First-principles data

Crystal; Symmetry; Case; Theory; Remark; Result; expt.
HfSi5N8; I-4, no. 82; neutral point defect V_Si (site 1 of 2), 28-atom cell, chemical potentials of the pure elements; DFT (PBE); doubtful: it includes the strain energy of another functional's geometry; formation energy E_f 7.35 eV; -
SnMoS4; P-6m2; -; DFT (PBE); -; calculated gap between the highest occupied and lowest unoccupied levels 0.055 eV; -
hexagonal diamond Sn; P63/mmc; (0001) surface, 15.4 Å film, hydrogen-capped; DFT (PBE); -; "film thickness t between the outermost non-hydrogen atom centers 12.40 Å; minimum interatomic distance excluding H atoms 2.858 Å"; -
GeSb2Te4; R-3m, no. 166; point defect Li_Ge, 1/4 substitution; r2SCAN meta-GGA; -; "a-axis lattice constant 4.291 Å; lattice parameter c 39.01 Å; doped-site bond distance d_avg, averaged over the 6 nearest neighbours 2.943 Å; change in cell volume per atom -0.805 %"; -
AlCuCoW; P4mm, no. 99; -; DFT-LDA; -; "electronic density of states near the Fermi level (within about 0.2 eV) 0.574 states/eV per atom; mean carrier speed at the Fermi energy 3.575 10⁵ m/s"; -
Cu2Sb; P4/nmm, no. 129; neutral point defect V_Sb, antimony-rich, 24 atoms/cell; DFT (PBEsol); -; formation energy E_f 1.88 eV; -
MoLiC2; R-3m, no. 166; -; DFT (PBEsol); -; "electronic density of states near the Fermi level (within about 0.2 eV) 0.365 states/eV per atom; mean carrier speed at the Fermi energy 4.424 10⁵ m/s"; -
TiO2-B; -; -; revPBE; doubtful: it includes the strain energy of another functional's geometry; E_f -2.88 eV per atom; TiO2 (phase not stated): formation enthalpy -944.7 kJ/mol (298 K)
α-GeTe; R3m, no. 160; -; optB88-vdW; doubtful: the k-points may have missed a band edge, or a crossing of bands; calculated band gap 0.84 eV; band gap 0.6 eV (distorted rock salt)
AlGaPSb; R3m, no. 160; point defect Ge_Sb (next to 1 Al and 3 Ga), 1/8 substitution; DFT (PBEsol); -; electronic density of states near the Fermi level (within about 0.4 eV) 0.088 states/eV per atom; -
Ca12SiGe3O4; Pmm2, no. 25; -; DFT (PBEsol); -; "crystallographic density D_x 3.208 g/cc; mean nearest-neighbour distance 2.488 Å; a-axis lattice constant 6.602 Å; b lattice parameter 9.347 Å; lattice parameter c 6.633 Å; Si–neighbour distance averaged over the 12 closest atoms 3.310 Å"; -
GaN; -; slab cut parallel to the (10-10) plane, roughly 8 Å in thickness, outermost Ga sites occupied by B; DFT (PBE); -; ionization potential (IP) 5.99 eV; -
ScZnAlO4; R3m; (11-20) surface, 4.8 Å film; r2SCAN meta-GGA; doubtful: it includes the strain energy of another functional's geometry; surface energy γ 1.50 J m⁻²; -
B2 W0.5Mo0.5(110) slab; -; slab thickness = 13.3 Å; r2SCAN meta-GGA; -; electronic density of states near the Fermi level (within about 0.2 eV) 0.580 states/eV per atom; -
W4Mo; C2/m; (100) surface, 6.4 Å film; DFT-LDA; -; electronic density of states near the Fermi level (within about 0.2 eV) 1.003 states/eV per atom; -
ordered MgS0.5Te0.5; P3m1, no. 156; neutral point defect V_S, 36-atom simulation cell; r2SCAN meta-GGA; -; "average nearest-neighbor outward relaxation at the defect site -0.093 Å; maximum host-atom displacement 0.492 Å"; -
SnGe2SeTe2; P3m1, no. 156; point defect B_Ge (next to 6 Te), 12.5% B doping; DFT (PBEsol); doubtful: the moment doesn't fit the electron count, so bands are partly filled on this k-mesh; "cell spin magnetic moment 0.889 μ_B; highest spin magnetic moment among all atomic sites 0.079 μ_B"; -
ZnCl2(110) slab; I-42d, no. 122; slab thickness = 6.2 Å; HSE06@PBE; -; calculated direct gap E_g,dir 5.352 eV; -
FeSb2; -; (010) film, about 13 Å thick, with Sn for the outermost Sb; DFT (PBEsol); -; "mean nearest-neighbour distance 2.508 Å; separation of the outermost nuclei along the surface normal 11.18 Å; d_NN between a substituted site and the rest of the film 2.501 Å"; -
Ge3N4; I-43d, no. 220; point defect O_N, 1/16 substitution; DFT (PBEsol); -; "calculated maximum gap around the Fermi energy 1.347 eV; calculated gap between the highest occupied and lowest unoccupied levels 0.000 eV"; -
BiPdRb2As; Amm2, no. 38; -; DFT-LDA; -; E_f -0.46 eV per atom; -
GaB2N2As; Cm, no. 8; -; DFT-LDA; -; atomic volume 9.8 Å³/atom; -
Nb2VSn; Ama2; -; PET-OMat-S (machine-learned potential); -; "Hill shear modulus 35.21 GPa; polycrystalline Young's modulus (Hill) 97.49 GPa"; -
CuZnY2; Fm-3m, no. 225; -; DFT (PBE); -; "electronic density of states near the Fermi level (within about 0.4 eV) 0.864 states/eV per atom; orientationally averaged unscreened plasma frequency 3.927 eV; directionally averaged resistivity–mean free path product 13.46 10⁻¹⁶ Ω m²; E_mix (ref. YZn and YCu, both Pm-3m) 13.34 meV/atom"; -